Computed values

Calculations on Sn3Se4 (C2/m, No. 12) (-3% isotropic strain within the (001) plane) with PBEsol yield a DOS near EF (about ±0.2 eV) of 0.364 states/eV per atom, a strain energy of 10.09 meV per atom and an average in-plane normal stress (+ tensile, − compressive) of -1.901 GPa.
With v2-sregTM, we obtain for ordered Ta0.5Nb0.5S2 (P2/m, No. 10) a DOS near EF (about ±0.2 eV) of 0.551 states/eV per atom.
Calculations on InGaAl2Sb4 (P222, No. 16) (applied [010]–[100] shear of +3.38%) with r2SCAN yield a DOS near EF (about ±0.2 eV) of 0.346 states/eV per atom, a strain energy of 2.885 meV per atom and a shear stress of 1.032 GPa.
Calculations on Ru2Ga2Ge (P-3m1, No. 164) with r2SCAN yield a DOS near EF (about ±0.2 eV) of 0.477 states/eV per atom.
With WC, we obtain for monoclinic BaBiO3 (C2/m, No. 12) a DOS near EF (about ±0.2 eV) of 0.095 states/eV per atom.
With PBEsol, we obtain for YbNiIn5 (P4/mmm, No. 123) (remark: doubtful) a DOS near EF (about ±0.2 eV) of 0.369 states/eV per atom.
Calculations on cubic Laves phase LaAl2 with r2SCAN+rVV10 yield a DOS near EF (about ±0.2 eV) of 0.579 states/eV per atom.
With r2SCAN, we obtain for TaNb2CrN4 (R3m, No. 160) a DOS near EF (about ±0.2 eV) of 0.406 states/eV per atom, a spin polarization near the Fermi level of 8.42 % and a largest atomic spin magnetic moment of 2.729 μ_B.
With LDA, we obtain for double perovskite Ba2CoWO6 a DOS near EF (about ±0.2 eV) of 0.476 states/eV per atom, a spin polarization near the Fermi level of -100 % and a largest atomic spin magnetic moment of 2.531 μ_B. Measurements on it find an ordered moment of 2 μB (cubic double perovskite, rock-salt ordered, powder, for Co, 2 K, neutron diffraction).
Calculations on Co2FeAl4 (I4mm, No. 107) with r2SCAN yield a DOS near EF (about ±0.2 eV) of 0.393 states/eV per atom, a spin polarization near the Fermi level of -12.43 %, a G_VRH of 43.48 GPa, a Young's modulus (Voigt–Reuss–Hill average) of 117.0 GPa, a largest atomic spin magnetic moment of 2.692 μ_B and a Poisson's ratio (Voigt–Reuss–Hill average) of 0.346.
With PBEsol, we obtain for Sc2Rh4ZnSn (R-3m, No. 166) a DOS near EF (about ±0.2 eV) of 0.189 states/eV per atom, a G_VRH of 81.83 GPa, a Young's modulus (Voigt–Reuss–Hill average) of 212.6 GPa, a c11 of 294.9 GPa, a c12 of 122.0 GPa and a c13 of 113.1 GPa.
With PBEsol, we obtain for YPdMn (Pmma, No. 51) (remark: not the ground state; doubtful) a DOS near EF (about ±0.2 eV) of 0.782 states/eV per atom, a G_VRH of 37.55 GPa, a Young's modulus (Voigt–Reuss–Hill average) of 101.5 GPa, a Poisson's ratio (Voigt–Reuss–Hill average) of 0.351, a longitudinal sound speed in the polycrystalline material of 4.676 km/s and a vt (polycrystal) of 2.238 km/s.
Calculations on Mg3Pt3Cu2 (Immm, No. 71) with r2SCAN yield a DOS near EF (about ±0.2 eV) of 0.353 states/eV per atom.
With MS0, we obtain for CeFeGe2 (Cmcm, No. 63) a DOS near EF (about ±0.2 eV) of 1.131 states/eV per atom.
Calculations on Ru6PtNi2 (P-3m1) with PBEsol yield a DOS near EF (about ±0.2 eV) of 1.266 states/eV per atom.
With PBEsol, we obtain for URhAl (P-62m, No. 189) (+2.25% [0001] uniaxial strain, lateral dimensions fixed) a DOS near EF (about ±0.2 eV) of 1.700 states/eV per atom, a spin polarization near the Fermi level of 51.81 %, a largest atomic spin magnetic moment of 1.638 μ_B, a strain energy of 6.289 meV per atom and a uniaxial normal stress (compression negative) of 4.968 GPa. Experiment gives unstrained URhAl (ZrNiAl type, P-62m) an ordered moment of 0.94 μB (for U, polarized neutron diffraction).
With r2SCAN, we obtain for Ti4MoGeSi2 (Imm2, No. 44) (+1.2% isotropic strain within the (001) plane) a DOS near EF (about ±0.2 eV) of 0.577 states/eV per atom, a strain energy of 2.365 meV per atom and an average in-plane normal stress (+ tensile, − compressive) of 2.054 GPa.
Calculations on Sc4RuCo3 (P4/mmm, No. 123) with LDA (remark: doubtful: the k-mesh, or the interpolation on it, may be too coarse) yield a DOS near EF (about ±0.2 eV) of 0.379 states/eV per atom.
With v2-sregTM, we obtain for LuMg2La (Fm-3m, No. 225) a DOS near EF (about ±0.2 eV) of 1.036 states/eV per atom and a mean Fermi speed of 3.215 10⁵ m/s.
Calculations on A15 Zr3Au (Pm-3n) with LDA yield a DOS near EF (about ±0.2 eV) of 1.118 states/eV per atom.
Calculations on Mn2CuNiSe4 (P-42m, No. 111) with LDA+SOC yield a DOS near EF (about ±0.2 eV) of 0.616 states/eV per atom, a largest atomic spin magnetic moment of 3.316 μ_B and a maximum absolute local orbital moment of 0.023 μ_B.
With LDA, we obtain for RbMnSb (P4/nmm) (remark: not the ground state) a DOS near EF (about ±0.2 eV) of 0.784 states/eV per atom, a spin polarization near the Fermi level of -17.40 % and a largest atomic spin magnetic moment of 3.639 μ_B. As measured, it has an ordered moment of 4.22 μB (powder, for Mn, 9.9 K, neutron diffraction).
Calculations on Zr2NbB4 (Immm) with rev-vdW-DF2 yield a DOS near EF (about ±0.2 eV) of 0.389 states/eV per atom.
Calculations on RuIr (P-3m1, No. 164) (-1% isotropic strain within the (0001) plane) with PBEsol (remark: doubtful: the average over energy may be far from the value at the Fermi level itself, and can even change the other way) yield a DOS near EF (about ±0.2 eV) of 0.867 states/eV per atom.